Computed values

r2SCAN+D3(BJ) run on KGaGeS₄ (space group I-4, no. 82) finished: heat of formation = -0.94 eV per atom
r2SCAN+D3(BJ) run on CsCa₄P₂As (space group P4/mmm, no. 123) finished: atomic volume = 34.1 Å³ per atom
DFT-PBEsol run on CoNiGeSi (space group Pmn2₁, no. 31), constrained to the IrNiGeSi lattice finished: electrical resistivity at 300 K = 43.6 μΩ cm
SevenNet-0 (machine-learned potential) run on Ba₃Hf₂O₇ (space group I4/mmm, no. 139) finished: atomic volume = 16.2 Å³ per atom
PBEsol+D3(BJ) run on Cu₂Sn₃ (space group P-3m1, no. 164) finished: DOS within ~0.2 eV of EF = 0.381 states/eV per atom
HSE12s run on LaRuSn (space group P4/nmm, no. 129) finished: atomic volume = 25.1 Å³ per atom
WC run on Sr₂PdCuAs₂ (space group P-6m2, no. 187) finished: calculated band gap = 0.00 eV
DFT-PBEsol run on ScInAuAl (space group Pmmm) finished: Debye temperature ΘD from the average sound velocity = 305.8 K
DFT-HSE06 run on Ba₄As₂HBr (space group R-3m, no. 166), +3% isotropic strain within the (0001) plane (remark: without LO-TO splitting) finished: maximum zone-center phonon frequency (no LO-TO splitting) = 578 1/cm
N12-SX run on Hg₂SiGeTe₂ (space group Pm, no. 6) finished: calculated band gap = 0.00 eV
DFT-PBEsol run on AgAlO₂ (space group Pna2₁, no. 33), under +3.6% shear between [001] and [010] (remark: doubtful) finished: static dielectric constant = 9.9
TPSS run on MgZnO₂ (space group P4/mmm, no. 123), pressure: 15 GPa finished: calculated smallest direct gap = 3.828 eV [expt.: MgZnO2 (alloy, P63mc): band gap = 4.5 eV (film)]
DFT-PBEsol run on MgCdSSe (space group Pmm2, no. 25) finished: heat of formation = -0.95 eV per atom
DFT-r2SCAN run on LaPd₂Sn₂ (space group C2/m, no. 12) finished: heat of formation = -0.84 eV per atom
DFT-HSE06 run on ZrAuGa (space group F-43m, no. 216), uniaxially strained by +1.5% along [001], zero transverse strain finished: calculated band gap = 0.87 eV
DFT (LDA) run on AgMn2InTe4 (space group I-42m), +1.5% biaxial strain in the (001) plane finished: maximum local spin moment = 4.605 μ_B
optB88-vdW run on Ca3VN3 (space group Cmcm) finished: heat of formation = -1.32 eV per atom
mBEEF run on Zr₂InAs (space group R3m, no. 160) finished: atomic volume = 22.1 Å³ per atom
DFT-r2SCAN run on Mn₃Co₄Zn (space group R-3m, no. 166) finished: net magnetic moment μ = 1.86 Bohr magnetons per atom
DFT-PBEsol run on PdAuIn₂ (space group P4/mmm, no. 123) finished: direction-averaged ρλ = 11.62 10⁻¹⁶ Ω m², (ρλ)_ab = 11.25 10⁻¹⁶ Ω m², bulk resistivity × MFP, c direction = 12.44 10⁻¹⁶ Ω m², Voigt-Reuss-Hill Poisson ratio ν_VRH = 0.436, vL (polycrystal) = 3.346 km/s, polycrystalline transverse sound velocity = 1.126 km/s
DFT-r2SCAN run on Ti₆Au₄InPb (space group I4/mmm, no. 139) (remark: doubtful: the cells may be in different spin or electronic states, so their differences needn't come from the stated change) finished: atomic volume = 17.7 Å³ per atom
MACE-MPA-0 (machine-learned potential) run on MnHfO3 (space group R-3) finished: bulk modulus K = 156 GPa
r2SCAN+rVV10 run on NiPdSn (space group I4/mmm, no. 139) finished: atomic volume = 15.8 Å³ per atom
DFT-HSE06 run on CrAg₅ (space group Cmmm, no. 65) finished: net magnetic moment μ = 0.00 Bohr magnetons per atom
DFT-HSE06 run on wurtzite ZnO (space group P63mc), -1% biaxial strain in the (10-10) plane finished: calculated smallest direct gap = 2.515 eV, elastic strain energy = 1.484 meV atom⁻¹, average in-plane stress (σxx + σyy)/2 (tensile > 0) = -1.985 GPa [expt.: unstrained ZnO (wurtzite, P63mc): band gap = 3.2 eV]
DFT-r2SCAN run on WC-type NbN (space group P-6m2), +2.4% shear strain between [11-20] and [0001] finished: calculated band gap = 0.00 eV [expt.: unstrained NbN (δ, cubic, Fm-3m): band gap = 0 eV (a metal, no gap)]
DFT (LDA) run on CoNi₃ (space group P4/mmm, no. 123) finished: net magnetic moment μ = 0.84 Bohr magnetons per atom [expt.: CoNi3 (Fm-3m): saturation moment per atom = 0.9 μB (extrapolated to 0 K and infinite field, magnetic induction)]
r2SCAN+SOC run on Al4NP2Sb (space group P3m1) finished: atomic volume = 19.7 Å³ per atom
DFT-r2SCAN run on ScIn2AlN4 (space group Cmmm), at 3 GPa finished: atomic volume = 11.2 Å³ per atom
DFT-PBEsol run on Ru₂PtNi (space group Cmmm, no. 65) finished: DOS within ~0.2 eV of EF = 1.473 states/eV per atom, avg. Fermi velocity vF = 3.588 10⁵ m/s, VRH shear modulus G = 153.4 GPa, Young's modulus E in the Hill approximation = 393.4 GPa, polarization-averaged intraband plasma energy = 7.535 eV, direction-averaged ρλ = 4.187 10⁻¹⁶ Ω m²
DFT-HSE06 run on RbKAuAs (space group Ama2, no. 40), pressure: 1.5 GPa finished: calculated band gap = 1.64 eV
BEEF-vdW run on Pd₄Cu (space group Fmmm, no. 69) finished: DOS within ~0.4 eV of EF = 1.527 states/eV per atom